Computed values

C5H12Cl2N4OZn (P-1), at 3 GPa; LDA; hole conductivity effective mass (directional harmonic mean) 3.141 m₀
Ni2B (I4/mcm, #140), +4.5% shear strain between [001] and [100]; PBEsol; electronic DOS in a window of about ±0.2 eV centered on the Fermi energy 0.610 states/eV per atom; strain energy per atom 5.290 meV atom⁻¹; stress in shear 4.447 GPa
IrRh5Al8 (P2/m, #10), -1.5% biaxial strain in the (001) plane; r²SCAN; longest Al–neighbour distance in the first coordination sphere 3.108 Å; out-of-plane strain ε_⊥ for the (001) orientation 1.294 %
Cs2PdF3Br (Amm2, #38); SevenNet-0+D3(BJ) (machine-learned potential); wavenumber of the lowest-lying optical phonon at the Brillouin zone centre (negative if imaginary) 42.42 cm^-1
tetragonal YNbO4; AK13; theoretical electronic band gap 4.31 eV [lab value: YNbO4 (C2/c): band gap = 4.1 eV (powder, absorption edge and luminescence excitation)]
NbW2Mo3Co7 (R3m, #160), -3.6% biaxial strain in the (0001) plane; PET-OMat-S (machine-learned potential); average volume per atom 12.3 Å3/atom
Al5Ag (Pmma, #51); HSE06 (remark: doubtful: it includes the strain energy of another functional's geometry); formation energy 0.04 eV/atom
Co4Pt5Cu (P4/mmm, #123); r²SCAN; wavenumber of the lowest-lying optical phonon at the Brillouin zone centre (negative if imaginary) 44.12 cm^-1
PdCo3GeSi3 (R3, #146), at 5 GPa; r²SCAN; electronic DOS in a window of about ±0.2 eV centered on the Fermi energy 0.416 states/eV per atom
Cs3NbSe2Te2 (Fmm2, #42); HSE06; theoretical E_g^dir 2.368 eV; hole conductivity effective mass (directional harmonic mean) 1.356 m₀
HfTi5Sn2O (Cm, #8); HSE06; theoretical electronic band gap 0.00 eV
CdLaCuAsP (Cm, #8); PET-OMAD-S (machine-learned potential); wavenumber of the lowest-lying optical phonon at the Brillouin zone centre (negative if imaginary) 40.18 cm^-1
BaCuAsF (P4/nmm, #129); PBEsol+U; electronic DOS in a window of about ±0.2 eV centered on the Fermi energy 0.348 states/eV per atom
Co4PtNi (Pmm2, #25); SevenNet-0 (machine-learned potential); formation energy -0.02 eV/atom
Tl4MnSnF12 (R-3m, #166), at 8 GPa; HSE06; theoretical electronic band gap 2.33 eV
Al3NP2 (P3m1); WC; bulk modulus K 103 GPa
Y4Ir7Pb6 (Im-3m, #229); r²SCAN; crystal density 14.00 g/cc; average distance from each atom to its closest neighbor 2.858 Å; lattice constant a 8.873 Å; mean distance d_avg of the 5 nearest atoms from the Pb site 2.774 Å
Pt7LiCu4 (Pmm2, #25); PBEsol; crystal density 16.47 g/cc; average distance from each atom to its closest neighbor 2.604 Å; lattice constant a 2.719 Å; b 8.115 Å; lattice parameter c 7.435 Å; mean distance d_avg of the 12 nearest atoms from the Pt site 2.702 Å
ordered Hf1.5Ti0.5Cu (Amm2, #38); PBEsol; formation energy -0.14 eV/atom
C2N2S3 (Pnma), at 6 GPa; optPBE-vdW; electron band mass 0.69 m₀
Nb2Mn3Mo (R-3m, #166); r²SCAN (remark: doubtful); theoretical electronic band gap 0.00 eV
CoNi3Al4 (Pmmm); MACE-MPA-0 (machine-learned potential); average volume per atom 11.9 Å3/atom
Cu3Au-type MnPt3; WC; electronic DOS in a window of about ±0.2 eV centered on the Fermi energy 0.834 states/eV per atom; Fermi-surface average of v_F 3.801 10⁵ m/s; spin polarization near E_F 29.01 %; maximum site-projected spin moment 3.612 Bohr magnetons [lab value: ordered moment = 3.6 μB (Cu3Au type, for Mn, 77 K, neutron diffraction and magnetization)]
W2MoS4Te2 (Cm), -2% uniaxial strain along [010]; HSE06+D3(BJ); theoretical electronic band gap 1.26 eV
Sr2ZrO2Se2 (I4/mmm, #139); PBEsol; polycrystalline shear modulus in the Voigt-Reuss-Hill approximation 50.36 GPa; isotropic Young's modulus in the Voigt–Reuss–Hill (VRH) scheme 124.5 GPa; elastic modulus C11 200.1 GPa; elastic modulus C12 78.80 GPa; elastic modulus C13 25.42 GPa
GeSnC (P2/c, #13); BEEF-vdW (remark: doubtful: it includes the strain energy of another functional's geometry); total energy with respect to the I41md-ordered phase -103.2 meV atom⁻¹
PbS (I4/mmm, #139); r²SCAN; formation energy -0.69 eV/atom [lab value: PbS (Fm-3m): formation enthalpy = -100.4 kJ/mol (298 K)]
SrZrO3 (Cmcm, #63); r²SCAN; electron band mass 0.62 m₀
cubic perovskite LaGaO3; PBEsol; formation energy -2.76 eV/atom
PdNi2 (P-3m1, #164), -0.75% biaxial strain in the (0001) plane; MEAM (force field); average volume per atom 12.4 Å3/atom
Hg2Zn3S2Te3 (R3m, #160), -1.5% uniaxial strain along [1-100]; N12; strain energy per atom 0.887 meV atom⁻¹; uniaxial stress (+ tensile, − compressive) -0.701 GPa
Ge2SiN4 (I-42d, #122), +2% uniaxial strain along [001], other dimensions held; HSE06; theoretical E_g^dir 4.253 eV; median energy of optical excitations 10.53 eV; uniaxial stress (+ tensile, − compressive) 6.773 GPa